DFT results

Crystal, Space group, experiment, Method, V/N [Å^3/atom]
LiAuSn, P63/mmc, volume 19.01 Å³/atom (diffraction), DFT (r2SCAN), 19.3